{"formula": "NaLiTa2O6", "sg": "R3, rhombohedral", "xc": "HSE06@PBE", "calculated band gap [eV]": 5.17}
{"formula": "RhPtO4", "sg": "Pmmm, orthorhombic", "case": "-2.4% biaxial strain in the (001) plane", "xc": "SevenNet-0 (machine-learned potential)", "energy relative to the unstrained cell [meV/atom]": 22.53, "mean in-plane stress, positive in tension [GPa]": -13.90}
{"formula": "La2O3", "sg": "P-3m1, trigonal", "case": "-2.4% biaxial strain in the (10-10) plane", "xc": "LDA", "lattice constant c [Å]": 5.805, "density [g/cm³]": 7.104, "mean distance to the nearest neighbour [Å]": 2.386, "shortest distance from O to its first shell of neighbours [Å]": 2.334, "longest distance from O to its first shell of neighbours [Å]": 2.762, "strain normal to the (10-10) plane [%]": 2.847, "experimental value": "unstrained La2O3 (La2O3 type (D5_2), P-3m1): a = 3.93, c = 6.11 Å; unstrained La2O3 (P-3m1): density 6.51 g/cm³ (theoretical full density)"}
{"formula": "Mn2ZnS3", "sg": "Immm", "case": "+1.5% uniaxial strain along [001]", "xc": "MACE-MPA-0 (machine-learned potential)", "remark": "not the ground state", "volume [Å³/atom]": 17.2}
{"formula": "L12 NbCo3", "sg": "Pm-3m", "xc": "SCAN", "density of states within about 0.2 eV of the Fermi level [states/eV per atom]": 0.703, "mean Fermi velocity [10⁵ m/s]": 3.063}
{"formula": "AuCu2Co", "sg": "F-43m", "xc": "rVV10", "density of states within about 0.2 eV of the Fermi level [states/eV per atom]": 1.553, "mean Fermi velocity [10⁵ m/s]": 1.642, "spin polarisation near the Fermi level [%]": -78.63, "largest spin moment on one atom [μB]": 1.596}
{"formula": "Au3CdNiSe4", "sg": "P-43m, cubic", "xc": "SevenNet-0 (machine-learned potential)", "remark": "without LO-TO splitting", "highest zone-center phonon [cm-1]": 134}
{"formula": "NbCu", "sg": "P-6m2, hexagonal", "xc": "MACE-MPA-0 (machine-learned potential)", "volume [Å³/atom]": 15.8}
{"formula": "ordered In0.2Ga0.8As", "sg": "I-4, tetragonal", "xc": "PBEsol", "remark": "doubtful: the gap is so narrow that the bands may be inverted", "electron effective mass [m_e]": 0.01}
{"formula": "AlB2-type ScB2", "sg": "P6/mmm", "case": "+2% uniaxial strain along [11-20]", "xc": "SevenNet-l3i5 (machine-learned potential)", "lowest optical phonon at the zone centre (negative if imaginary) [cm⁻¹]": 345.6}
{"formula": "PbCd6HgSe8", "sg": "Pm, monoclinic", "case": "+0.5% biaxial strain in the (001) plane", "xc": "PBEsol", "longest distance from Se to its first shell of neighbours [Å]": 2.888, "strain normal to the (001) plane [%]": -0.514}
{"formula": "Pd5PbSn", "sg": "R3m, rhombohedral", "xc": "PBE", "volume [Å³/atom]": 18.4}
{"formula": "rock-salt SrO", "sg": "Fm-3m, cubic", "xc": "r²SCAN", "hole mass (harmonic mean over directions) [m_e]": 0.887, "melting point [K]": 2664, "experimental value": "melting point 2804 K (handbook value)"}
{"formula": "InZnAlO4", "sg": "R3m", "xc": "PBEsol", "volume [Å³/atom]": 11.8}
{"formula": "ordered Zr0.2Ti0.8N", "sg": "I4/m, tetragonal", "xc": "rSCAN", "density of states within about 0.2 eV of the Fermi level [states/eV per atom]": 0.418}
{"formula": "InGaSeTe", "sg": "P-3m1, trigonal", "case": "+2% biaxial strain in the (0001) plane", "xc": "PBE+D3(BJ)", "lowest optical phonon at the zone centre (negative if imaginary) [cm⁻¹]": 19.11}
{"formula": "BaSrZr2O6", "sg": "I-42m", "xc": "vdW-DF-cx", "electron effective mass [m_e]": 0.69}
{"formula": "NiAg3", "sg": "Pm-3m, cubic", "xc": "PBEsol", "volume [Å³/atom]": 15.1}
{"formula": "Ga2NP", "sg": "P3m1, trigonal", "case": "+2.4% uniaxial strain along [0001], other dimensions held", "xc": "PET-MAD-S 1.6 (machine-learned potential)", "lowest optical phonon at the zone centre (negative if imaginary) [cm⁻¹]": 105.0}
{"formula": "Ag6CuCrF12", "sg": "R-3, rhombohedral", "xc": "PBE+U", "magnetic moment [μB/atom]": 0.05}
{"formula": "V2STe2", "sg": "P3m1, trigonal", "case": "-3.6% biaxial strain in the (0001) plane", "xc": "HSE06", "calculated band gap [eV]": 0.00}
{"formula": "Sn3Si4C5Ge2", "sg": "Cm, monoclinic", "case": "at 3 GPa", "xc": "PET-OMat-S (machine-learned potential)", "volume [Å³/atom]": 15.2}
{"formula": "CoB", "sg": "Pnma", "xc": "SevenNet-l3i5 (machine-learned potential)", "volume [Å³/atom]": 7.8, "experimental value": "volume 7.86 Å³/atom (diffraction)"}
{"formula": "ZrTiSi4", "sg": "Amm2", "case": "+1% biaxial strain in the (001) plane", "xc": "PET-MAD-S 1.6 (machine-learned potential)", "volume [Å³/atom]": 15.6}